[DFT (PBEsol)] AgCl2Na (P4/mmm): lattice constant a = 3.896 Å, cell length c = 5.494 Å, ρ = 4.016 g/cm³, mean nearest-neighbour (NN) spacing = 2.747 Å, separation of the closest pair of atoms = 2.747 Å
[rev-vdW-DF2] Al2Ge2S5 (P-3m1): lattice constant a = 3.619 Å, cell length c = 15.09 Å, ρ = 3.489 g/cm³, mean nearest-neighbour (NN) spacing = 2.516 Å, average interlayer distance d = 15.09 Å
[DFT (PBEsol)] AsGaPTl (R3m): lattice constant a = 4.127 Å, cell length c = 20.21 Å
[DFT (PBEsol)] Ge3NiPt3Si (Pm), Pd substitutional on Pt (next to 4 Ge, 4 Pt and 2 Si), 8.33% Pd substitution: lattice constant a = 5.562 Å, lattice constant b = 3.602 Å, cell length c = 6.040 Å, average distance from the dopant site to its 10 nearest neighbors = 2.703 Å, lattice volume change on a per-atom basis = -0.051 %
[DFT (PBE)] AlInN3Y (P3m1), O substitutional on N (next to 3 Al and 3 Y), 1 out of 12: lattice constant a = 3.245 Å, cell length c = 7.949 Å, average distance from the dopant site to its 6 nearest neighbors = 2.340 Å, lattice volume change on a per-atom basis = -0.031 %
[DFT (PBE)] Hf4N5Zr (R-3m): lattice constant a = 3.215 Å, cell length c = 39.41 Å
[DFT (PBEsol)] cuprite cuprous oxide: lattice constant a = 4.232 Å [measured: a = 4.268 Å (cuprite, simple cubic, powder, 293 K, quoted earlier experiment)]
[DFT (PBEsol)] TiTaW2 (Pmmm): lattice constant a = 3.168 Å, lattice constant b = 4.478 Å, cell length c = 4.529 Å
[r2SCAN meta-GGA] AsBr2Pb2Rb (P-6m2): lattice constant a = 4.335 Å, cell length c = 12.44 Å, ρ = 6.026 g/cm³, mean nearest-neighbour (NN) spacing = 3.200 Å, separation of the closest pair of atoms = 3.032 Å
[DFT (PBE)] Ga4In2S5Se, Zn substitutional on Ga (site 1 of 4) in a sheet, 1 out of 12: lattice constant a = 3.768 Å, lattice constant b = 19.62 Å, distance between the outermost atomic planes = 5.205 Å, average distance from the dopant site to its 4 nearest neighbors = 2.466 Å, areal strain based on area per atom = 0.797 %
[DFT (PBEsol)] zinc-blende GaBi (F-43m): lattice constant a = 6.334 Å, ρ = 7.286 g/cm³, mean nearest-neighbour (NN) spacing = 2.743 Å, separation of the closest pair of atoms = 2.743 Å
[DFT (PBE)] IrPtGeSi (P21/m): lattice constant a = 5.508 Å, lattice constant b = 3.652 Å, cell length c = 6.247 Å, ρ = 12.90 g/cm³, mean nearest-neighbour (NN) spacing = 2.443 Å, lattice parameter β (conventional cell) = 90.63 degrees